Computed values

surface with H2N–Si(O)–O–Si–F dimers at a strain of +0.5%
functional: VASP (PBE, half hole)
O 1s shift: -0.67 eV
Si 2p shift of the right atom: 2.01 eV

Sm2Mo2C3 in C2/m, No. 12, (2 0 -1) facet
functional: RPBE
barrier to splitting gaseous N2 in RPBE: 0.97 eV
barrier to splitting adsorbed N2 in RPBE: 1.34 eV
transition-state energy for splitting N2 in RPBE: 0.97 eV
adsorption energy of whole N2 in RPBE: -0.37 eV
energy of N2's fragments side by side in RPBE: -0.82 eV

RbCaH3 in Pm-3m, element: H, temperature: 600, vacancies: 2
functional: PET-MAD, by classical dynamics
remark: an upper limit
log10 of H's tracer diffusion coefficient (or its upper limit) at 600 K with 2% of its sites empty, in dynamics under a universal potential: -6.79 cm²/s
log10 of H's ionic conductivity (or its upper limit) at 600 K with 2% of its sites empty, in dynamics under a universal potential: -1.75 S/cm

WSe2 grown at 1100 °C (anion share 0.7) with Ta at a doping level of 10^20.7 cm⁻³
functional: VASP (PBEsol with hybrid band edges)
log10 of the holes per cm³: 20.70
acceptor level: 0.158 eV
supersaturation: -0.0703 eV

LuOs2BeC in Cmcm
functional: r²SCAN
density: 13.91 g/cm³
cohesive energy: 6.78 eV/atom
states at Fermi level: 0.40 per eV per atom

HfO2: polar orthorhombic HfO2 with 1 Si added, and 1 Hf and 2 O removed, in charge state +2, structure 30d966
functional: our DFT code (PBEsol)
energy from the start: -0.53 eV

threefold-coordinated oxygen vacancy adjacent to Nb and La in ZrO2 at Δμ(O) = −1 eV
functional: our DFT code (r²SCAN, Freysoldt)
depth of the first electron: 1.40 eV
correlation energy U: 0.311 eV
binding energy: 1.23 eV

ZnZrTa2O8 in P2, No. 3
functional: r²SCAN
density: 7.67 g/cm³
energy above competing phases: 7 meV/atom
cohesive energy: 6.84 eV/atom

YMgGeCl in P3m1, No. 156
functional: r²SCAN
volume: 25.9 Å³/atom

InP (dopant: Mg, doping level: 1.8×10¹⁴/cm³, strain: −0.165%)
functional: VASP (r²SCAN)
remark: the next with an even envelope
splitting to the next level: 6.41 meV

MoAlB MAB phase in Cmcm, No. 63
functional: r²SCAN+rVV10
energy of formation: -0.48 eV/atom
experiment: formation enthalpy = -132 kJ/mol, or -0.456 eV/atom (layered orthorhombic MoAlB, ceramic, 298 K, thermal analysis and calorimetry with literature data for MoB and Al)

Ta2HgC in P6_3/mmc, No. 194, (0001) facet
functional: r²SCAN+rVV10
surface energy: 2.05 J/m2

LaPt3Be2 in P6/mmm, No. 191
functional: r²SCAN
net moment: 0.00 μB/atom

3R-Lu2CCl2
functional: optB86b-vdW
calculated band gap: 0.88 eV

ThSiTe in I4/mmm, (001) surface
functional: r²SCAN+rVV10
work function: 5.10 eV

PbHfO3 in Ima2, No. 46
functional: HSE
calculated least direct gap: 3.83 eV
experiment: PbHfO3 (perovskite, Pbam): band gap = 3.4 eV (optical measurement)